La3TiAl2O9 (P4/mmm)
functional: vdW-DF
remark: doubtful
largest spin moment on one atom: 0.506 μB

Ge2Sc2Te5 (Cm)
functional: GGA-PBE
calculated band gap: 0.72 eV

AgHF2 (R-3m)
functional: GGA-PBEsol
elastic constant C11: 46.23 GPa
elastic constant C12: 42.10 GPa
elastic constant C13: 49.69 GPa
elastic constant C33: 71.59 GPa
elastic constant C44: 3.51 GPa

Hg2TiMnO6 (P4/mmm)
functional: PBE+U
remark: doubtful
density of states within about 0.2 eV of the Fermi level: 0.312 states/eV per atom
spin polarisation near the Fermi level: 18.20 %

antifluorite Li2S
functional: r2SCAN meta-GGA
volume: 15.6 Å³/atom
experimental value: volume = 15.62 Å³/atom (diffraction)

Cu2S (I4_1/amd), ε_biax = +1.5% in the (001) plane
functional: PET-MAD-S 1.6 (machine-learned potential)
volume: 15.3 Å³/atom
experimental value: unstrained Cu2S (P43212): volume = 15.02 Å³/atom (diffraction)

C15 CaNi2
functional: TPSS
density of states within about 0.2 eV of the Fermi level: 0.878 states/eV per atom

Al4GaN5 (R-3m)
functional: PET-MAD-S 1.6 (machine-learned potential)
volume: 8.5 Å³/atom

ZrCl4 (P2/c)
functional: PET-OMat-S+D3(BJ) (machine-learned potential)
volume: 27.6 Å³/atom
experimental value: volume = 27.82 Å³/atom (diffraction)

Cu2Co3Ni3 (P4mm)
functional: EAM (force field)
lowest optical phonon at the zone centre (negative if imaginary): 145.6 cm⁻¹

Na3NbO8 (I-42m)
functional: MACE-MPA-0 (machine-learned potential)
volume: 13.5 Å³/atom

AgSbV2O6 (R3)
functional: TPSS
net magnetic moment: 0.20 μB/atom